With PBE+D3(BJ), we obtain for GaSbTe<sub>3</sub> [R3m, No. 160] a length of lattice vector a of 4.121 Å, a c of 29.11 Å, a crystal density of 6.683 g cm⁻³, a mean nearest-neighbour (NN) spacing of 2.901 Å and a mean layer spacing of 9.703 Å.
Calculations on Al4Ga8C3 [C2] with DFT (PBE) (remark: doubtful) yield an energy relative to the composition-weighted average of Ga<sub>4</sub>C and Al<sub>4</sub>C in their R-3m forms of -12.90 meV atom⁻¹.
Calculations on a (001)-oriented surface of arsenopyrite-type RuSbTe (6.1 Å film) with DFT (r2SCAN) yield a WF of 4.73 eV.
With DFT (PBE), we obtain for rock-salt BaTe [Fm-3m, No. 225] a V/N of 44.1 Å³ per atom. When BaTe (Fm-3m) is measured, the volume is 42.62 Å³/atom (diffraction).
With DFT (r2SCAN), we obtain for F incorporated on the O sublattice (next to 1 Sc and 2 Ta) in ScTaO<sub>4</sub> [I-4m2, No. 119] (25% F) (remark: doubtful: the moment doesn't fit the electron count, so bands are partly filled on this k-mesh) a net spin magnetisation per cell of 0.551 μ_B and a maximum atom-resolved spin moment of 0.416 μ_B.
Calculations on neutral Sn on the Mg site in L12 Mg<sub>3</sub>Sn (32-atom cell, Sn-rich) with DFT (PBEsol) (remark: doubtful) yield a formation energy E<sub>f</sub> of -0.30 eV.
With MACE-MPA-0+D3(BJ) (machine-learned potential), we obtain for AlIn3GaP5 [Pm] a Hill shear modulus of 35.01 GPa, a polycrystalline Young's modulus (Hill) of 91.75 GPa, a Γ-point frequency of the computational cell's topmost phonon branch of 428.4 cm^-1 and an energy relative to the composition-weighted average of In<sub>4</sub>GaP<sub>5</sub> and Al<sub>4</sub>GaP<sub>5</sub> in their R3m forms of 5.607 meV atom⁻¹.
Calculations on a (11-20)-oriented surface of MoN [P6<sub>3</sub>/mmc, No. 194] (4.3 Å film) with DFT (r2SCAN) yield a WF of 4.03 eV. When MoN (phase not stated) is measured, the work function is 5.33 eV (capacitor top electrode material).
With DFT (PBE), we obtain for a (010)-oriented surface of W<sub>2</sub>Mo [Cmmm, No. 65] (9.5 Å film) a surface energy γ of 3.62 J m-2.
Calculations on a (001)-oriented surface of anosovite-type Ta<sub>3</sub>N<sub>5</sub> (5.1 Å film) with DFT (PBEsol) yield an electron affinity χ of 4.47 eV.
With DFT-LDA, we obtain for a neutral missing Se atom (3-fold site) in BiSbSeTe<sub>2</sub> [P1, No. 1] (30-atom cell) a calculated maximum gap around the Fermi energy of 0.247 eV and a calculated HOMO-LUMO gap of 0.247 eV.
Calculations on TiVSi<sub>4</sub> [F222, No. 22] with revPBE yield a mean density of states in a window of roughly ±0.4 eV centred on E<sub>F</sub> of 0.352 states/eV per atom.
With DFT (PBEsol), we obtain for a neutral missing N atom (site 2 of 2) in Zr<sub>4</sub>CN<sub>3</sub> [P4/mmm, No. 123] (under +2.4% of biaxial strain in the (001) plane, 32-atom cell) a mean density of states in a window of roughly ±0.4 eV centred on E<sub>F</sub> of 0.310 states/eV per atom.
Calculations on a two-dimensional crystal of Ti<sub>2</sub>CO<sub>2</sub> [I-4m2, No. 119] (2 layers) with GLLB-SC yield a hole effective mass m<sub>h</sub>* harmonically averaged over directions of 2.091 m₀.
With DFT (PBEsol), we obtain for Ga4Ta3NbO16 [I-42m] a hole effective mass m<sub>h</sub>* harmonically averaged over directions of 1.284 m₀, a Hill shear modulus of 52.88 GPa, a polycrystalline Young's modulus (Hill) of 144.7 GPa, a Γ-point frequency of the computational cell's topmost phonon branch of 932.1 cm^-1 and an energy relative to the composition-weighted average of GaNbO<sub>4</sub> and GaTaO<sub>4</sub> in their I-4m2 forms of 0.222 meV atom⁻¹.
Calculations on Sn incorporated on the Si sublattice (next to 1 Co, 3 Si and 3 V) in VCo<sub>2</sub>Si<sub>6</sub> [P-3m1, No. 164] (1 in 24) with DFT-LDA (remark: doubtful: it includes the strain energy of another functional's geometry) yield a substitutional energy of 1.15 eV.
With SevenNet-l3i5 (machine-learned potential), we obtain for W<sub>4</sub>NbMoC<sub>6</sub> [Cm, No. 8] a compression modulus of 342 GPa.
Calculations on the (100) surface of Pt2GaSb [Pmn21] (5.7 Å film) with DFT (PBEsol) yield a mean density of states in a window of roughly ±0.2 eV centred on E<sub>F</sub> of 0.564 states/eV per atom.
Calculations on Ba4Si7Ge [C2] with DFT-LDA yield a mean density of states in a window of roughly ±0.4 eV centred on E<sub>F</sub> of 0.334 states/eV per atom.
With DFT (PBEsol), we obtain for P incorporated on the C sublattice (site 2 of 2) in Hf<sub>4</sub>C<sub>3</sub>N [R-3m, No. 166] (1 in 12) a mean density of states in a window of roughly ±0.4 eV centred on E<sub>F</sub> of 0.192 states/eV per atom.
With DFT (PBEsol), we obtain for LiCo<sub>2</sub>GaO<sub>4</sub> [C2/m, No. 12] a V/N of 9.4 Å³ per atom.
With DFT (PBEsol), we obtain for Fe<sub>2</sub>Mn [P-3m1, No. 164] (remark: not the ground state) a mean density of states in a window of roughly ±0.2 eV centred on E<sub>F</sub> of 1.498 states/eV per atom, a ⟨v<sub>F</sub>⟩ of 3.078 10⁵ m/s, a spin polarization near the Fermi level of -10.93 % and a maximum atom-resolved spin moment of 0.767 μ_B.
Calculations on Sc incorporated on the Zr sublattice in ZrTa<sub>2</sub>C<sub>3</sub> [P-3m1, No. 164] (1 in 4) with r2SCAN+rVV10 yield a substitutional energy of -0.10 eV.
With PBE0, we obtain for SrSO3 [P21/m] a calculated maximum gap around the Fermi energy of 6.709 eV and a calculated HOMO-LUMO gap of 6.709 eV.
With DFT (PBE), we obtain for neutral O at an interstitial site in SrZrNi<sub>4</sub>P<sub>4</sub> [C2/m, No. 12] (30-atom cell, from the pure elements) (remark: doubtful: it includes the strain energy of another functional's geometry) a formation energy E<sub>f</sub> of -0.19 eV.
Calculations on a (010)-oriented surface of Ta<sub>3</sub>CN<sub>2</sub> [Amm2, No. 38] (13.8 Å film) with DFT (PBE) yield a mean nearest-neighbour (NN) spacing of 2.071 Å, a z<sub>max</sub> − z<sub>min</sub> of the slab's atomic positions of 12.89 Å and a closest atom–atom distance of 1.983 Å.
With DFT (r2SCAN), we obtain for ordered Cd<sub>0.8</sub>Hg<sub>0.2</sub>Se<sub>0.4</sub>Te<sub>0.6</sub> [Imm2, No. 44] a length of lattice vector a of 4.543 Å, a b of 4.544 Å and a c of 31.64 Å.
With PET-OMat-S+D3(BJ) (machine-learned potential), we obtain for a neutral missing S atom (site 6 of 6) in ScTaS<sub>6</sub> [Pm, No. 6] (32-atom cell, from the pure elements) a formation energy E<sub>f</sub> of 2.97 eV.
Calculations on Hf<sub>4</sub>TiSnS<sub>12</sub> [P-1, No. 2] with MACE-MPA-0+D3(BJ) (machine-learned potential) yield a formation energy per atom of -1.43 eV atom⁻¹.
With PBE+D3, we obtain for a sheet of InTe [R3m] (3 layers) (remark: doubtful) an ionization potential of 4.89 eV.
With DFT (r2SCAN), we obtain for a (010)-oriented surface of ordered NbAs<sub>1.5</sub>P<sub>0.5</sub> [Cm, No. 8] (5.0 Å film) a mean nearest-neighbour (NN) spacing of 2.493 Å, a z<sub>max</sub> − z<sub>min</sub> of the slab's atomic positions of 3.798 Å and a closest atom–atom distance of 2.252 Å.
With DFT-LDA, we obtain for Sr<sub>2</sub>Pt<sub>2</sub>Cd [Immm, No. 71] a mean density of states in a window of roughly ±0.2 eV centred on E<sub>F</sub> of 0.441 states/eV per atom.